Computed values

According to r²SCAN, of the electrons alone, at long wavelengths, Ca3Ti2O7 (Cmc21) has a birefringence of 0.043 and a refractive index of 2.209. In the lab, it shows a refractive index of 2.22 (at 589 nm, in the basal plane).

At the r²SCAN level, ZrSi2-type hafnium disilicide shows an elongation of the equilibrium shape of 1.02, a flatness of the equilibrium shape of 1.19, a share of the equilibrium shape on its main form of face of 28 %, a mean surface energy of the equilibrium shape of 1.575 J/m², a formation energy of a 5 nm particle of -0.360 eV per atom and a sphericity of the equilibrium shape of 0.95.

According to r²SCAN, the Vac$_{\mathrm{O}}^{0}$ defect in TiSn$_2$O$_6$ (P4$_2$/mnm) (μ_O at the O-rich limit) has a defect formation energy of 4.28 eV.

According to the study of a defect (r²SCAN, against HSE06's band edges), the O$_{\mathrm{i}}$ defect in Fe$_3$Al$_2$Si$_3$ (P-1) has a defect's formation energy in mid-gap, under the growth that favours it of 3.63 eV and an interstitial's formation energy in mid-gap, from its element of -1.71 eV.

According to r²SCAN+rVV10, SrAg2SiSe4 (I-42m) has a volume of 24.6 Å³/atom.

At the GGA-PBEsol level, the (10-17) surface of PdAg$_6$ (R-3m) shows a work function of 4.59 eV.

According to r²SCAN, Sb as a dilute alloying solute in FeCo$_3$B$_4$ (Pm) has a heat of solution of Sb of 5.44 eV, a heat of solution of Sb at saturation of 5.44 eV and a change of volume by one atom of Sb of 9.6 Å³.

According to r²SCAN+rVV10, Rb$_2$Se$_5$ (P2$_1$2$_1$2$_1$) has an energy of formation of -0.71 eV/atom.

At the r²SCAN level, the He$_{\mathrm{i}}$ defect in double perovskite Sr$_2$LuRuO$_6$ shows a binding energy of one added He atom of -1.44 eV, a volume that one added He atom takes up of 4.1 Å³ and a change of the cell's net moment with one He atom added of 0.00 μB.

According to the study of a defect in HSE06 (with r²SCAN+rVV10's lattice and size correction), interstitial Sn in PbS (Cmcm) has a defect's donor level by HSE06, below the conduction-band bottom of 0.13 eV and a defect's deepest level by HSE06, from the nearer band edge of 0.82 eV.

At the r²SCAN+rVV10 level, BaYCuSe$_3$ (Cmcm) shows a lowest optical vibration at Γ of 51 cm⁻¹ and a highest vibration at Γ, with the longitudinal shift of 243 cm⁻¹.

According to r²SCAN, NaAg$_8$Al$_4$ (I4/mmm) has a shear modulus of 34 GPa and a Young's modulus of 91 GPa.

At the the study of doping limits (r²SCAN+rVV10, against HSE06's band edges) level, SmGaTe$_2$ (R-3m) shows a p-type doping limit above the valence-band top of -0.32 eV, a n-type doping limit below the conduction-band bottom of 0.69 eV and a lower doping limit of -0.32 eV.

At the r²SCAN level, the (11-20) surface of Hf$_3$MnFe$_8$ (P3m1) shows a surface energy of 2.51 J/m2.

At the r²SCAN+rVV10 level, rhombohedral K2Sn2O3 (R-3m) shows a density of 4.16 g/cm³, an energy above competing phases of 8 meV/atom and a cohesive energy of 4.10 eV/atom. Experimentally, K2Sn2O3 (R-3m) has a density of 3.98 g/cm³ (rhombohedral).

According to RPBE, the (001) surface of Pd$_5$PbSe$_2$ (I4/mmm) has an adsorption energy of OH by RPBE of 1.67 eV, an adsorption energy of OOH by RPBE of 4.70 eV and an adsorption energy of OH less that of OOH by RPBE of -3.034 eV.

According to r²SCAN, Ca$_2$Ni$_3$ (Cmce) has a volume of 17.7 Å³/atom.

According to r²SCAN, Fe2Zn (P-3m1) has a density of 8.12 g/cm³, an energy above competing phases of 46 meV/atom, a cohesive energy of 3.56 eV/atom and a states at Fermi level of 0.52 per eV per atom.

According to r²SCAN+U, CaMn4Si5O15 (P-1) has a volume of 11.8 Å³/atom. In the lab, it shows a volume of 11.68 Å³/atom (diffraction).

According to r²SCAN+rVV10, AgGe2Te3 (P-1) has a density of 5.88 g/cm³, an energy above competing phases of 77 meV/atom and a cohesive energy of 3.11 eV/atom.

According to r²SCAN, Hf$_2$Mn (Fd-3m) (nonmagnetic calculation) has an energy of formation of 0.07 eV/atom.

According to HSE06, Ag$_2$H$_3$C$_6$O$_4$SCl (P2$_1$/c) has a calculated band gap of 3.11 eV.

At the r²SCAN level, dititanium nitride (P4/mmm) shows a net moment of 0.00 μB/atom.

At the r²SCAN+DMFT at 600 K with a fixed double counting level, Fe$_2$Pt (I4$_1$/amd) (double counting: fixed, kelvin: 600) shows a magnetic ions' share of the states at the poorer edge of the gap by DMFT, taken as 0 if there is no gap or a wide band sets it of 0.00 %.

At the r²SCAN level, potassium plumbate (P6$_3$/mcm) shows a net moment of 0.00 μB/atom.

At the r²SCAN+rVV10 level, Ti$_5$CuSb$_3$ (P6$_3$/mcm) shows a bulk modulus of 133 GPa.

At the r²SCAN+D4 level, the (101) surface of Zr$_5$As$_2$Te$_4$ (C2/m) shows a surface energy of 0.51 J/m2.

According to r²SCAN, HfZr$_7$ (P-6m2) has a volume of 23.4 Å³/atom.

At the r²SCAN level, Mg$_2$RhZn$_3$ (R-3m) shows a density of 6.15 g/cm³, an energy above competing phases of -71 meV/atom, a cohesive energy of 2.61 eV/atom and a states at Fermi level of 0.38 per eV per atom.

At the the study of adsorption in HSE06 (starting from r²SCAN+rVV10's structures) level, the (0001) surface of Zr$_3$TeCl$_7$ (P-3m1) (slab: large) shows an adsorption energy of CO by HSE06 of -0.01 eV.

At the r²SCAN level, Sc2VTe4 (Cm) shows a volume of 27.9 Å³/atom.

According to r²SCAN, ScIr$_6$Si$_4$ (P-6m2) has a bulk modulus of 265 GPa.